First-principles data

At the PBEsol level, the (1 0 0) surface of Mo3Nb2 [C2/m] (film thickness 12.9 Å) shows a work function Φ of 3.72 eV.
According to PBEsol, the (11-20) surface of Cr2AlC (chromium aluminum carbide) [R-3m] (film thickness 8.4 Å) has a work function Φ of 4.07 eV.
According to r²SCAN+SOC, a neutral Ru-on-Hf antisite defect in Ru7Hf4Ge6 [Im-3m] (34-atom host supercell, chemical potentials taken from the elemental phases) (remark: doubtful: it includes the strain energy of another functional's geometry) has a defect formation energy of 3.98 eV.
At the r2SCAN level, the (10-10) surface of Cu5Si (pentacopper silicide) [P-62m] (film thickness 3.8 Å) shows a work function Φ of 4.18 eV.
According to PBEsol+DMFT, Fe substituting for Si in Cr3Si [Pm-3n] (12.5% Fe) has a largest long-lived d-shell local moment in the paramagnetic state of 1.047 μ_B and a maximum equal-time d-shell moment of 2.037 μ_B.
According to HSE06, Y substituting for Sc (site 2 of 2) in Sc6As5Te [C2/m] (sublattice concentration 1/18) (remark: doubtful: it includes the strain energy of another functional's geometry) has a substitution energy of -0.29 eV.
At the PBEsol+DMFT level, a neutral Ru vacancy in SrRuFeGe2 [I-4m2] (25-atom cell) shows a largest long-lived d-shell local moment in the paramagnetic state of 1.633 μ_B and a maximum equal-time d-shell moment of 2.226 μ_B.
According to PBEsol, a thin film exposing the (001) face of ScGe (scandium monogermanide) (thickness ~10 Å, Zr replacing the outermost Sc atoms) has a work function Φ of 3.56 eV.
According to PET-OMat-S (machine-learned potential), a neutral Sn-on-Ge antisite defect in SnIn2GeTe4 [P2/m] (32-atom host supercell, chemical potentials taken from the elemental phases) has a defect formation energy of -0.40 eV.
According to r2SCAN, the (10-10) surface of AuBi [P63/mmc] (11.9 Å film) has a mean distance to the closest neighbouring atom of 2.852 Å, a z_max − z_min of the slab's atomic positions of 10.29 Å and a smallest interatomic separation of 2.784 Å.
According to LDA, As substituting for Si in RhCaSi [P4/nmm] (sublattice concentration 1/8) (remark: doubtful: it includes the strain energy of another functional's geometry) has a substitution energy of 0.01 eV.
According to HISS, B5As3Sb2 [C2] has a calculated E_g^dir of 2.805 eV and a harmonic mean of the directional hole effective masses of 0.225 m0.
At the B3PW91 level, Ca3SrSiGe [Pm] (remark: doubtful: it includes the strain energy of another functional's geometry) shows an energy of mixing ΔE_mix (reference states: SrCa3Ge2 and SrCa3Si2, both in space group Pmc21) of 0.077 meV atom⁻¹.
According to r2SCAN, a neutral vacancy on the Ta sublattice (5-fold site) in TiTa2C2Si [I4mm] (30 atoms/cell) has a density of states within about 0.4 eV of the Fermi energy of 0.357 states/eV per atom.
In experiments on Ag2WO4 (Fd-3m), the band gap is 3.21 eV (powder, diffuse reflectance). According to r2SCAN, gamma-silver(I) tungstate has a calculated band-gap energy of 2.04 eV.
At the r²SCANh level, the (010) surface of CdPbAsP [Cc] (8.6 Å film) shows an ionization potential of 5.37 eV.
At the r2SCAN level, Pd2Si (palladium silicide) [P31m] shows an a-axis lattice constant of 6.471 Å and a c of 3.500 Å.
At the GW (G0W0@r²SCAN) level, HgTeCl [P-1] shows a calculated band-gap energy of 1.44 eV.
At the r2SCAN level, MgZn5S4Se2 [P3m1] shows an a-axis lattice constant of 3.897 Å and a c of 19.23 Å.
According to PBEsol, a neutral vacancy on the Cr sublattice (14-fold site) in Cr3MoV4 [Pmmm] (32 atoms/cell) has a density of states within about 0.4 eV of the Fermi energy of 1.024 states/eV per atom.
Experiment gives HfO2 (phase not stated) a band gap of 5.8 eV (approximate value). At the HISS level, HfO2 [Pca21] shows a calculated largest energy gap near the Fermi level of 6.960 eV and a calculated energy gap between occupied and unoccupied states of 6.960 eV.
At the PBEsol level, Cu4PdMg5 [P4/mmm] shows a lowest zone-center optical phonon frequency (negative if imaginary) of 69.70 cm⁻¹.
At the SCAN+rVV10 level, Zn substituting for Nb in D022 niobium trialuminide (sublattice concentration 1/9) shows a density of states within about 0.4 eV of the Fermi energy of 0.208 states/eV per atom.
At the SevenNet-0 (machine-learned potential) level, GaNbTiC [P6_3mc] shows an elastic tensor component C44 of 60.87 GPa and an isotropic Poisson ratio (VRH) of 0.321.
At the HSE12s level, PuOI [P4/nmm] shows a largest atomic spin magnetic moment of 4.966 μ_B.
According to r2SCAN, H substituting for O (next to 1 Cu and 2 Mo) in CuMoO4-III [P-1] (6.25% H) (remark: not the ground state) has a M_tot per cell of 3 μ_B and a largest atomic spin magnetic moment of 0.613 μ_B.
According to OFR2, Cu substituting for Ta in TaSi2 [P3212] (1 in 9) (remark: doubtful: it includes the strain energy of another functional's geometry) has a substitution energy of 3.20 eV.
At the r2SCAN level, Br substituting for O (next to 2 Cu) in Ba2CuO3 [Immm] (1 in 15) shows an a-axis lattice constant of 3.966 Å, a b lattice parameter of 4.433 Å, a c of 12.86 Å, a ⟨d_NN⟩ (dopant site, 2-fold coordination) of 2.663 Å and a lattice volume change on a per-atom basis of 9.881 %.
According to r2SCAN, Nb3TaZr4N8 [Amm2] has an a-axis lattice constant of 5.530 Å, a b lattice parameter of 6.144 Å and a c of 10.65 Å.
At the SevenNet-l3i5 (machine-learned potential) level, Pd substituting for Mn in Cu2Sb-type MnAlGe [P4/nmm] (1 in 8) shows a substitution energy of -0.17 eV.
According to HSE06, the (11-20) surface of Zn2BeMgTe4 [P3m1] (film thickness 6.4 Å) has a mean distance to the closest neighbouring atom of 2.548 Å, a z_max − z_min of the slab's atomic positions of 4.951 Å and a smallest interatomic separation of 2.364 Å.
According to PBEsol, Co4Ca4SiGeN2 [C2/m] has an E_form of -0.68 eV/atom.